Computed values

Formula & Symmetry & System & lab value & Theory & Result \\
\hline
triclinic C$_9$H$_5$N & P$\bar{1}$, triclinic & - & - & rVV10 & lowest zone-center optical phonon frequency (negative if imaginary) 26.99 1/cm \\
Sn2Cu5S7 & C2 & +2.4% biaxial strain in the (100) plane & unstrained Sn2Cu5S7 (C2): volume = 19.59 Å³/atom (293 K, diffraction) & CHGNet 0.3.0 (machine-learned potential) & atomic volume 20.0 Å3/atom \\
tetragonal Sc$_5$RhPd$_4$ & P4/mmm, tetragonal & - & - & r2SCAN-L & density of electronic states g(E) within roughly 0.2 eV on either side of the Fermi level 0.621 states/eV per atom \\
monoclinic SnSO$_3$ & P2$_1$/m, monoclinic & lattice fixed to that of PbSO$_3$ & - & r2SCAN & mean distance to the closest neighbouring atom 1.683 angstrom; mean bond length between the Sn site and its 9 nearest neighbours 2.785 angstrom \\
L12 PtCo$_3$ & - & - & - & PET-OMat-S (machine-learned potential) & atomic volume 12.2 Å3/atom \\
Sc7Ni2Te2 & Imm2 & - & - & r2SCAN & density of electronic states g(E) within roughly 0.4 eV on either side of the Fermi level 0.828 states/eV per atom \\
tetragonal VCrPt$_6$ & P4/mmm, tetragonal & (001) in-plane biaxial strain of +0.75% & - & LDA & magnetic moment per atom 0.48 Bohr magnetons per atom \\
tetragonal Pd$_2$CuIn & P4/mmm, tetragonal & (110) in-plane biaxial strain of -1% & - & HSE06 & density of electronic states g(E) within roughly 0.2 eV on either side of the Fermi level 0.167 states/eV per atom; average electron speed at the Fermi level 6.967 10⁵ m/s \\